orthorhombic BaPbHf2O6 (space group Amm2, orthorhombic) by HSE06@PBE -> calculated bandgap energy 5.05 eV
PbSe (lead selenide), thin (001)-oriented layer, thickness of about 9 Å, with substitution of the outermost Pb by Mg by PBEsol -> calculated bandgap energy 0.25 eV
MnCl3 (space group P3212) by HSE06 (remark: not the ground state) -> calculated bandgap energy 1.53 eV
Hf2ZrSnO8 (space group Immm) by PBE0@PBE -> calculated bandgap energy 5.30 eV
cotunnite-type barium chloride(010), 9.4 Å thick film by HSE06@PBE -> calculated bandgap energy 6.26 eV
tetragonal Y3Au2(100) (space group P4/mbm, tetragonal), 4.0 Å thick film by r²SCAN -> calculated bandgap energy 0.00 eV
HfNi4As2, thin (001)-oriented layer, film thickness ~8 Å, plane indexed on the ordered lattice, Co replacing the outermost Ni atoms by PBE -> calculated bandgap energy 0.00 eV
tetragonal Al3PAs2(100) (space group I-4m2, tetragonal), 4.0 Å thick film by r²SCAN -> calculated bandgap energy 2.27 eV
hexagonal-diamond germanium(10-11), 7.7 Å thick hydrogen-passivated film by LDA -> calculated bandgap energy 0.88 eV
monoclinic WSeS (tungsten sulfoselenide) (space group C2/m, monoclinic), atomically thin sheet, 3L by HSE06@PBE -> calculated bandgap energy 1.54 eV [measured: WSeS (P3m1): optical gap = 1.84 eV (film, 1 layer, photoluminescence band centre)]
fcc gallium by rSCAN -> calculated bandgap energy 0.00 eV [measured: Ga (Cmce): band gap = 0 eV (a metal, no gap)]
monoclinic In4GaAlAsP5 (space group Cm, monoclinic) by PBEsol -> calculated bandgap energy 0.55 eV